MnFePt6 [P4/mmm, no. 123] by LAK => net magnetization 1.26 μ_B/atom
Cu3Bi3Sn2 [P4mm] by r2SCAN => cell volume per atom 22.7 Å3/atom
rhombohedral Bi [R-3m, no. 166] by PBE+SOC => calculated electronic band gap 0.00 eV [experiment: smallest direct gap = 0.01 eV (semimetal, gap at L point, approximate)]
CuSe2O5 [C2/c, no. 15] by r²SCAN+D3(BJ) (remark: not the ground state; doubtful) => calculated electronic band gap 0.89 eV
Zr2PtS3Se3, ultrathin sheet by PBE => mean nearest-neighbor separation 2.526 Å, thickness d from the bottommost to the topmost atom 3.446 Å, unit-cell edge length a 3.708 Å, b-axis lattice constant 18.45 Å, average nearest-neighbor distance at the 6-coordinate Zr site 2.645 Å
Sr2SnNbO6 [P4/mmm] by MACE-MPA-0 (machine-learned potential) (remark: without LO-TO splitting) => maximum zone-center phonon frequency (no LO-TO splitting) 596 1/cm
KAu3S2 [C2/m], -0.75% biaxial strain in the (001) plane by PBE+D3 => electron effective mass 0.39 mₑ
NaFe4As12 [Im-3, no. 204] by PBE => heat of formation -0.22 eV per atom
Zr6CN3 [R3, no. 146] by LDA (remark: doubtful: it includes the strain energy of another functional's geometry) => heat of formation -1.50 eV per atom
GaAlAs2 [Cm, no. 8], uniaxially strained by +0.75% along [100] by GFN1-xTB (tight binding) => strain energy E_s 0.360 meV/atom, σ_uniaxial (tensile > 0) 0.683 GPa
EuZrO2S [P4/mmm, no. 123] by PBEsol => heat of formation -2.72 eV per atom
GdPd3 [Pm-3m, no. 221], (110) in-plane biaxial strain of -0.8% by r2SCAN (remark: doubtful) => density of states within about 0.2 eV of the Fermi energy 0.337 states/eV per atom, DOS spin polarization near E_F -1.35 %
GeSi3C4 [P3m1, no. 156], (0001) in-plane biaxial strain of +1.5% by PBEsol => strain energy E_s 8.197 meV/atom, average in-plane stress (tensile positive) 8.016 GPa
HfZrSi2O8 [I-4m2, no. 119], +1% equibiaxial strain in (110), other strain components zero by PBE => mean nearest-neighbor separation 1.733 Å, shortest Hf nearest-neighbour distance 2.149 Å, longest Hf bond length in the first coordination shell 2.287 Å
SnGeBi4Te8 [C2/m, no. 12], (001) in-plane biaxial strain of -2.25% by MACE-MPA-0 (machine-learned potential) => strain energy E_s 4.759 meV/atom, average in-plane stress (tensile positive) -1.046 GPa
hexagonal close-packed Nb by PET-OMat-S (machine-learned potential) => ΔE relative to P6/mmm 68.27 meV/atom
WVSi [I4mm, no. 107] by PBE => density of states within about 0.2 eV of the Fermi energy 0.822 states/eV per atom, mean Fermi velocity ⟨v_F⟩ 3.647 10⁵ m/s
Ta3Mo3C4 [P3m1, no. 156], +1.6% equibiaxial strain in (0001), other strain components zero by PBE => density of states within about 0.4 eV of the Fermi energy 0.485 states/eV per atom, strain energy E_s 11.73 meV/atom, average in-plane stress (tensile positive) 9.490 GPa
MgZn2Se3 [P3m1] by revPBE => electron effective mass 0.14 mₑ
KTaO3 [Pm-3m, no. 221] by MACE-MPA-0+D3(BJ) (machine-learned potential) => cell volume per atom 12.9 Å3/atom [experiment: volume = 12.69 Å³/atom (298 K, diffraction)]
K3TaO8 [I-42m, no. 121], (001) in-plane biaxial strain of +1.6% by r2SCAN => calculated electronic band gap 3.81 eV
Ca6SnGeO2 [P4/mmm, no. 123], (001) in-plane biaxial strain of +2.4% by PBE+D3(BJ) => cell volume per atom 21.9 Å3/atom
YCrGe3 [P63/mmc], no spin by optB88-vdW (remark: doubtful: it includes the strain energy of another functional's geometry) => total energy with respect to the ferromagnetically initialized calculation 174.3 meV per Cr atom
Sn5SSe4 [R-3m, no. 166], constrained to the Ge5SSe4 lattice by PBEsol (remark: doubtful) => density of states within about 0.2 eV of the Fermi energy 0.108 states/eV per atom